formula & symmetry & case & measured & method & result \\
\hline
calcium bismuth indium sulfide Ca2BiInS5 & Cmc2_1, No. 36 & - & - & hybrid DFT (HSE06) & calculated Eg (direct) 2.756 eV \\
c-boron nitride & - & +1% equibiaxial strain in (111), other strain components zero & BN (hexagonal (h-BN), P63/mmc): smallest direct gap 6.4 eV (film, 300 K, photocurrent spectroscopy) & DD-RSH-CAM & calculated Eg (direct) 11.59 eV \\
2H-tungsten diselenide & - & -1.5% [11-20] uniaxial strain & unstrained WSe2 (P63/mmc): smallest direct gap 1.62 eV (spectroscopic ellipsometry) & HSEsol & calculated Eg (direct) 2.011 eV \\
Ge9Si & R3m, No. 160 & - & - & M06-SX & calculated Eg (direct) 0.966 eV \\
strontium indium iodide SrIn2I4 & C2/m, No. 12 & under 2 GPa & - & DD-r²SCANH+SOC & calculated Eg (direct) 3.370 eV \\
potassium rubidium platinum hydride KRb3Pt2H4 & P-4m2, No. 115 & [100] axis strained by -2.4%, remaining dimensions unchanged & - & r²SCAN+D3(BJ) & calculated Eg (direct) 2.192 eV \\
cadmium tin zinc telluride CdSnZn2Te4 & I-4, No. 82 & +1.5% [001] uniaxial strain & - & hybrid DFT (HSE06) & calculated Eg (direct) 1.820 eV; energy difference ΔE with respect to the unstrained lattice 0.464 meV/atom; uniaxial normal stress (compression negative) 0.297 GPa \\
BaCa2SeO6 & R-3, No. 148 & +1% equibiaxial strain in (0001) & - & hybrid DFT (HSE06) & calculated Eg (direct) 4.870 eV; energy difference ΔE with respect to the unstrained lattice 2.102 meV/atom; mean in-plane stress σ∥ (positive = tensile) 2.334 GPa \\
Ag2Al2Se2TeS & P1, No. 1 & under 4 GPa & - & hybrid DFT (HSE06) & calculated Eg (direct) 2.453 eV \\
palmierite-type Ba3P2O8 & - & +6.75% shear, axes [1-100] and [11-20] & - & DFT (r2SCAN) & calculated Eg (direct) 5.941 eV \\
scandium hafnium tantalum oxide ScHfTaO6 & P4_2nm, No. 102 & - & - & DFT (r2SCAN) & calculated Eg (direct) 4.029 eV \\
Li5BrI4 & I4/mmm, No. 139 & - & - & PBEsol+D3(BJ) & calculated Eg (direct) 4.582 eV \\
barium radium palladium oxide BaRaPd2O6 & P3m1, No. 156 & - & - & hybrid DFT (HSE06) & calculated Eg (direct) 3.634 eV; harmonic average of the effective mass of holes over crystal directions 1.818 m₀; Voigt–Reuss–Hill shear modulus 28.06 GPa; VRH-averaged elastic modulus E 73.72 GPa; single-crystal elastic constant C11 114.1 GPa; single-crystal elastic constant C12 40.51 GPa \\
ScSeF & C2/m, No. 12 & - & - & HSE06+D3 & calculated Eg (direct) 2.663 eV \\
calcium molybdenum nitride CaMoN2 & P6_3/mmc, No. 194 & - & - & hybrid DFT (HSE06) & calculated Eg (direct) 1.734 eV; harmonic average of the effective mass of holes over crystal directions 0.255 m₀ \\
zirconium tin oxide ZrSnO4 & Cmmm, No. 65 & under 8 GPa & - & HISS & calculated Eg (direct) 5.264 eV \\